Al2 Cu1 Pt1 Ti2(11-20) (space group P-6m2), 6.5 Å film by WC (remark: doubtful: it includes the strain energy of another functional's geometry) => surface energy per unit area 1.96 J m-2
Rh3NiGa2 (space group P-3m1) by r2SCAN => cell volume per atom 13.2 A^3/atom
S1 Se3 Zr8 (space group Imm2) by r2SCAN (remark: doubtful: the average over energy may be far from the value at the Fermi level itself, and can even change the other way) => electronic density of states near the Fermi level (within about 0.4 eV) 0.555 states/eV per atom
Ru9Ir5 (space group P3m1), Co substituting for Ru (site 4 of 9), 3.7% Co by PBEsol => electronic density of states near the Fermi level (within about 0.4 eV) 0.903 states/eV per atom, spin polarisation near the Fermi level -0.19 %, largest local spin magnetic moment μ_spin 0.409 Bohr magnetons
As4 Ga5 In1 N2 (space group Pm), substitutional Se on the As site (site 3 of 4), 1 in 8 by r2SCAN => lattice constant a 6.626 Å, b-axis lattice constant 3.792 Å, unit-cell edge length c 9.299 Å, average distance from the dopant site to its 4 nearest neighbors 2.566 Å, relative variation of the volume per atom 1.056 %
ZnTa2O6 (space group P42/mnm), (001) surface, 9.2 Å film by AM05 => surface energy per unit area 1.84 J m-2
ZrIr2 (space group Fd-3m) by PET-OMat-S (machine-learned potential) => cell volume per atom 17.0 A^3/atom [experiment: volume = 16.61 Å³/atom (diffraction)]
Al3 Ga2 P1 Sb4 (space group C2) by HSE06 => theoretical density 4.502 g/cm^3, average nearest-neighbor distance ⟨d_NN⟩ 2.588 Å, mean bond length at the Sb site for 4-fold coordination 2.642 Å